First-principles data

Q: What does r2SCAN+rVV10 give for Pb₉TiO₁₁ (space group P1) (NM calculation)?
A: The formation energy is -1.53 eV per atom.

Q: What does DFT (PBEsol) give for the cubic BaMoO₃(221) surface?
A: The vacuum work function is 3.23 eV.

Task: estimate the DFT (r2SCAN) result for the (01-11) surface of Co2AlSi2 (space group P-3m1) (no spin).
Answer: vacuum work function 4.68 eV

Task: estimate the DFT (PBEsol) result for TiCr3Ge2C2 (space group P3m1).
Answer: area-averaged γ of the equilibrium crystal shape (ECS) 2.06 J/m², area fraction of the dominant facet family in the Wulff shape 36 %, Wulff shape flatness 1, elongation of the equilibrium crystal shape 1.2, sphericity of the Wulff shape 0.94 and formation energy at a particle size of 5 nm -0.161 eV per atom

Task: estimate the r2SCAN+rVV10 result for Sc2Se5O13 (space group P-1).
Answer: magnetic moment 0.00 μ_B/atom

Q: What does r2SCAN+U+rVV10 give for the Ni₅O₈(011̄5) surface (space group R3̄m) (remark: may be polar)?
A: The specific surface energy is 1.39 J/m².

Task: estimate the r2SCAN, calibrated result for IrSi₆₄ (space group R3̄m) (element: Ir).
Answer: Mossbauer isomer shift (IS) of Ir-193 0.01 mm/s

Task: estimate the r2SCAN+rVV10 result for KCrO₂ (potassium chromite) (space group P6₃/mmc).
Answer: mean atomic volume 11.8 Å³/atom
Experiment gives KCrO2 (R-3m) a volume of 11.97 Å³/atom (diffraction).